Simulation summary

When FeGa3 (P42/mnm) is calculated with r²SCAN, the modulus of elasticity in shear is 75 GPa and the Young's modulus is 186 GPa. We ran r2SCAN+rVV10 on BiLiTe₂ (Fdd2) and found that its modulus of elasticity in shear is 17 GPa and its Young's modulus is 43 GPa. We ran r²SCAN on wurtzite boron nitride and found that its modulus of elasticity in shear is 405 GPa and its Young's modulus is 903 GPa. In the lab, BN (zincblende, F-43m) shows a shear modulus of 399 GPa (single crystal, Brillouin scattering). In the lab, BN (α, P63/mmc) shows a Young's modulus of 84.83 GPa (ceramic, 298 K, hot-pressed, parallel to pressing direction). When AgInS₂ (AIS) (R3m) is calculated with r²SCAN, the modulus of elasticity in shear is 18 GPa and the Young's modulus is 49 GPa. When TiCu₂O₃ (Pmmn) is calculated with r2SCAN+U+rVV10, the modulus of elasticity in shear is 26 GPa and the Young's modulus is 69 GPa. We ran r²SCAN on infinite-layer NiLaO₂ and found that its modulus of elasticity in shear is 73 GPa and its Young's modulus is 190 GPa. We ran r²SCAN on Ti₃LiN₄ (C2/m) and found that its modulus of elasticity in shear is 186 GPa and its Young's modulus is 444 GPa. We ran r²SCAN on OsNbSb (F4̄3m) and found that its modulus of elasticity in shear is 80 GPa and its Young's modulus is 210 GPa. We ran r2SCAN+U on MgMo2O7 (P21/c) and found that its modulus of elasticity in shear is 18 GPa and its Young's modulus is 45 GPa. When AlZnRu₂Sc₄ (P4/mmm) is calculated with r²SCAN, the modulus of elasticity in shear is 45 GPa and the Young's modulus is 119 GPa. When PtOs₃CaSb₁₂ (R3̄) is calculated with r²SCAN, the modulus of elasticity in shear is 66 GPa and the Young's modulus is 163 GPa. We ran r²SCAN on La4Ag3AuTe8 (P1) and found that its modulus of elasticity in shear is 20 GPa and its Young's modulus is 52 GPa.